Computed values

1. CdHgZnSe3 (P3m1): MACE-MPA-0 (machine-learned potential) V/N 28.2 Å^3/atom
2. tetragonal PbCdS2 (P4/mmm), at 6 GPa: PBEsol density of states within about 0.2 eV of the Fermi energy 0.147 states/eV per atom
3. Gd2PtAl12 (P4/nbm): PBE+U net spin moment 0.00 μB per atom
4. orthorhombic CoCu3 (Pmmm): PBE V/N 11.7 Å^3/atom
5. trigonal ordered In0.5Al0.5P (P3m1), uniaxial [1-100] strain of +3%, laterally clamped: LDA (remark: doubtful) me* 0.10 m_0
6. Ru4IrCu3Al6 (Amm2), +1.5% biaxial strain in the (001) plane: r2SCAN a-axis lattice constant 3.060 Å, b 4.186 Å, unit-cell edge length c 29.23 Å, volumetric mass density 8.418 g/cc, mean nearest-neighbor separation 2.534 Å, d_min(Al–first shell) 2.441 Å
7. M'-YTaO4 (P2/c): PBEsol minimum distance from Ta to any other atom 1.876 Å
8. tetragonal Hf5Co4Ni (P4/mmm), ε_biax = +3% in the (001) plane: PBEsol lattice strain Δd/d0 of the (001) planes -2.967 %
9. cubic SrZrO3 (Pm-3m), +1% biaxial strain in the (111) plane: PBEsol V/N 14.3 Å^3/atom [experimental value: unstrained SrZrO3 (Pnma): volume 13.79 Å³/atom (diffraction)]
10. L10 NiPd (P4/mmm), +1.2% shear strain between [100] and [001]: PBE density of states within about 0.2 eV of the Fermi energy 1.670 states/eV per atom, mean Fermi velocity ⟨vF⟩ 2.713 10⁵ m/s, DOS spin polarization near EF -77.00 %, maximum site-projected spin moment 0.774 μ_B, elastic strain energy 0.632 meV per atom, shear component of the stress tensor 1.263 GPa
11. TaNbAsP (Imm2), +2.4% biaxial strain in the (001) plane: PET-OMAD-S (machine-learned potential) elastic strain energy 17.35 meV per atom, mean in-plane stress σ∥ (positive = tensile) 7.142 GPa
12. CuAu-type NaBi: PBE (remark: without LO-TO splitting) maximum zone-center phonon frequency (no LO-TO splitting) 164 cm-1
13. Nb (Fm-3m): r2SCAN volumetric mass density 8.278 g/cc, mean nearest-neighbor separation 2.976 Å, a-axis lattice constant 4.209 Å, avg. NN distance at the Nb site (12 neighbors) 2.976 Å [experimental value: Nb (Im-3m): density 8.58 g/cm³ (298 K, from structural data)]
14. trigonal BiGa2N3 (P3m1): PBEsol (remark: doubtful: the gap is so narrow that the bands may be crossed or inverted) theoretical energy band gap 0.09 eV
15. orthorhombic Ta2O5 (Pmm2), at 5 GPa: LDA a-axis lattice constant 3.786 Å, b 7.170 Å, unit-cell edge length c 6.134 Å, volumetric mass density 8.813 g/cc, mean nearest-neighbor separation 1.916 Å, d_min(O–first shell) 1.904 Å [experimental value: Ta2O5 (α, orthorhombic (low)) at ambient pressure: density 8.3 g/cm³]
16. Ca2LaFeO6 (R-3), on the lattice of Sr2LaFeO6: PBE mean nearest-neighbor separation 2.069 Å, avg. NN distance at the Ca site (6 neighbors) 2.451 Å